Computed values

tetragonal CuIr in P4/mmm
functional: PBEsol
elastic constant C13: 228.3 GPa
elastic constant C33: 267.5 GPa
elastic constant C44: 118.9 GPa
Drude plasma energy (mean over directions): 7.507 eV
Drude plasma energy (in the basal plane): 8.059 eV
Drude plasma energy (along c): 6.258 eV

trigonal PbHgZn6S8 in P3m1, constrained to the CdHgZn6S8 lattice
functional: PBEsol
hole mass (harmonic mean over directions): 0.485 m_e

monoclinic WTi3O8 in P2/m, at a pressure of 7.5 GPa
functional: PBEsol
lattice constant a: 4.631 Å
lattice constant b: 2.881 Å
lattice constant c: 9.222 Å
density: 6.146 g/cm³
mean distance to the nearest neighbour: 1.924 Å
shortest distance from Ti to its first shell of neighbours: 1.895 Å

orthorhombic SnSiO4 in Cmmm, under biaxial strain of +1.5% in the (010) plane
functional: PBEsol
lowest optical phonon at the zone centre (negative if imaginary): 157.9 cm⁻¹
mean electronic relative permittivity: 4.220

B2 AlRu
functional: PBEsol
density: 8.069 g/cm³
mean distance to the nearest neighbour: 2.577 Å
lattice constant a: 2.976 Å
mean distance from the Al site to its 8 nearest neighbours: 2.577 Å
experimental value: density = 7.95 g/cm³ (B2), a = 2.992 Å (diffraction)

rhombohedral MgTiO3 in R-3c
functional: PBEsol
density: 3.920 g/cm³
mean distance to the nearest neighbour: 1.956 Å
lattice constant a: 5.174 Å
lattice constant c: 13.18 Å
mean distance from the Mg site to its 3 nearest neighbours: 1.982 Å
experimental value: MgTiO3 (rhombohedral, R-3): density = 3.84 g/cm³

TiSiO4 in C2, at 12 GPa
functional: rigid-ion Morse (force field)
volume: 12.9 Å³/atom

half-Heusler DyPtBi
functional: PBE
remark: not the ground state
net magnetic moment: 1.60 μB/atom

LiBr in Pm-3m
functional: vdW-DF2
calculated band gap: 3.11 eV
experimental value: LiBr (NaCl structure, Fm-3m): band gap = 7.95 eV

rhombohedral LaBiTi2O6 in R32, at a pressure of 7.5 GPa
functional: PBEsol
remark: doubtful
density of states within about 0.2 eV of the Fermi level: 0.371 states/eV per atom

CuAlAsCl in R3m, +2.4% biaxial strain in the (0001) plane
functional: PBEsol+U
volume: 22.0 Å³/atom

double perovskite Cs2AgInF6 in Fm-3m
functional: PBE+D3(BJ)
volume: 19.1 Å³/atom

monoclinic Cd4SSe2Te in Pm
functional: PBEsol
mean distance from the Cd site to its 4 nearest neighbours: 2.652 Å

trigonal Al4Se3S in P3m1, constrained to the Ga4Se3S lattice
functional: HSE06@PBE
calculated smallest direct gap: 2.680 eV

orthorhombic MgCdZn2O4 in Amm2, +2% axial strain along [100] at fixed cross-section
functional: PBE0@PBE
calculated smallest direct gap: 2.960 eV

monoclinic MoReSe4 in Cm, -2.4% [100] uniaxial strain
functional: SCAN
calculated band gap: 0.00 eV

β-Cu2P2O7 in C2/m, at a pressure of 12 GPa
functional: PBEsol
calculated band gap: 0.00 eV

TiMo3CN3 in P3m1, +3.38% shear strain between [1-100] and [0001]
functional: PET-MAD-S 1.6 (machine-learned potential)
energy relative to the unstrained cell: 6.195 meV/atom
shear stress: 5.928 GPa

cubic TaMnNiAl in F-43m
functional: SevenNet-0 (machine-learned potential)
remark: without LO-TO splitting
highest zone-center phonon frequency: 270 cm-1

orthorhombic GeSiO4 in Cmmm, under biaxial strain of -1% in the (001) plane
functional: rigid-ion Morse (force field)
lowest optical phonon at the zone centre (negative if imaginary): 176.0 cm⁻¹

NbWTe4, two-dimensional crystal
functional: PBEsol
density of states within about 0.2 eV of the Fermi level: 0.676 states/eV per atom

Ga2S3 in R-3c, on the lattice of In2S3
functional: PBE
remark: doubtful
density of states within about 0.2 eV of the Fermi level: 0.025 states/eV per atom

cubic LaAlO3 in Pm-3m, -1.5% [111] uniaxial strain
functional: TPSS
energy relative to the unstrained cell: 3.212 meV/atom
uniaxial stress, positive in tension: -6.018 GPa

tetragonal PtS, under biaxial strain of -3% in the (100) plane
functional: PBEsol
lowest optical phonon at the zone centre (negative if imaginary): 107.0 cm⁻¹

hexagonal CsMgCl3 in P6_3/mmc, (0001) plane strained biaxially by +1%, remaining dimensions unchanged
functional: PBE
calculated smallest direct gap: 5.051 eV
experimental value: unstrained CsMgCl3 (P63/mmc): band gap = 8.5 eV

rhombohedral Si7C6Ge in R3m, at a pressure of 4 GPa
functional: r²SCAN+rVV10
remark: doubtful: the k-mesh, or the interpolation on it, may be too coarse
density of states within about 0.4 eV of the Fermi level: 0.117 states/eV per atom

ScCu2 in I4/mmm, at 2.5 GPa
functional: PBEsol
volume: 14.3 Å³/atom

rhombohedral In5P4As in R3m, +4.5% [0001]/[1-100] shear strain
functional: HSE06
calculated smallest direct gap: 0.989 eV

Pb2HfSnO6 in Amm2
functional: PBEsol
volume: 13.9 Å³/atom

tetragonal Co2OS in P-4m2, collinear AFM, moments changing sign from one (110) plane to the next
functional: PBE
density: 5.709 g/cm³
mean distance to the nearest neighbour: 1.981 Å

perovskite Ti3AlC
functional: WC
calculated band gap: 0.00 eV

trigonal LaBi2TiO6 in P3m1
functional: LDA+U
net magnetic moment: 0.09 μB/atom